Computed values

1. WReS2Se2 (P3m1), at 3 GPa: SCAN average DOS within approximately ±0.2 eV of the Fermi level 0.410 states/eV per atom
2. Sn2CdMgO6 (R3): SevenNet-0 (machine-learned potential) G_VRH 50.46 GPa, isotropic Young's modulus in the Voigt–Reuss–Hill (VRH) scheme 134.3 GPa, second-order elastic constant C11 239.9 GPa, second-order elastic constant C12 120.3 GPa, second-order elastic constant C13 82.00 GPa, second-order elastic constant C33 170.2 GPa
3. ZnTe: WC V/N 28.8 Å^3/atom; vs experimental value: volume 28.22 Å³/atom (diffraction)
4. HgSe (P63/mmc): HSE calculated E_gap 0.00 eV; vs experimental value: HgSe (F-43m): band gap 0.0 eV (zero-gap material)
5. Mn2SeTe (P-6m2): GGA-PBE (remark: doubtful) E_form -0.29 eV per atom
6. L12 Ni3Si: vdW-DF-C09 calculated E_gap 0.00 eV; vs experimental value: band gap 0 eV (metallic, no gap)
7. PbSi3C4 (R3m): LDA (remark: doubtful: it includes the strain energy of another functional's geometry) E_form 1.09 eV per atom
8. VTaTi2Si4 (Pmmm), -1.5% [010] uniaxial strain: WC average DOS within approximately ±0.2 eV of the Fermi level 0.563 states/eV per atom
9. tetragonal SiS2 (I-42d), -4.5% [100] uniaxial strain, lateral dimensions fixed: GGA-PBEsol lowest zone-centre optic mode frequency (negative when imaginary) 113.5 cm⁻¹
10. Ge3N4 (P31c), +2.4% [0001] uniaxial strain: HSE06@PBE calculated minimum direct band gap 3.727 eV
11. CaB2SnO6 (R-3), -1% biaxial strain in the (10-10) plane: GGA-PBE calculated minimum direct band gap 4.085 eV
12. Cu2BiPS2 (I4/mmm): MACE-MPA-0 (machine-learned potential) E_form 0.03 eV per atom
13. Lu2Ge2O5 (P-3m1): GGA-PBEsol direction-averaged hole mass m_h (harmonic mean) 1.540 m0
14. AlIn3P4 (Amm2), +2% [010] uniaxial strain: GGA-PBE calculated minimum direct band gap 0.836 eV; vs experimental value: AlIn3P4 (alloy, P63mc): band gap 2.05 eV (nanostructure, 300 K, cathodoluminescence)
15. HgPbSeTe (R3m): PET-OMat-S (machine-learned potential) V/N 29.9 Å^3/atom
16. CSi2 (P3m1): CHGNet 0.3.0 (machine-learned potential) second-order elastic constant C11 180.8 GPa, second-order elastic constant C12 108.7 GPa, second-order elastic constant C13 100.9 GPa, second-order elastic constant C33 291.1 GPa, second-order elastic constant C44 -0.33 GPa
17. Cu3Au-type Ni3Sn: GGA-PBE V/N 13.0 Å^3/atom; vs experimental value: volume 13.03 Å³/atom (diffraction)
18. 2H-SnS2 (P-3m1): LDA V/N 21.6 Å^3/atom
19. AlGa2Sb2As (P3m1): HSE06@PBE calculated E_gap 0.83 eV
20. SnMn2NiO6 (R3): GGA-PBE (remark: not the ground state; doubtful) net magnetic moment μ 0.96 μ_B/atom
21. NiSrSi2O6 (C2/c), same cell size and shape as CaNiSi2O6: GGA-PBE largest on-site spin moment 1.616 μB
22. Ta2ScYO8 (C2), +6.75% shear deformation between [100] and [010]: LDA (remark: doubtful) conduction-band effective mass 1.54 m0
23. ZrTa2HfSi4 (Pmm2), biaxially strained by -2% in the (001) plane: r²SCAN (remark: doubtful) energy relative to the unstrained structure 5.606 meV atom⁻¹
24. SnGe2Si (Cm), Cm-type order, 50% pairs of dissimilar atoms: LDA E_form 0.07 eV per atom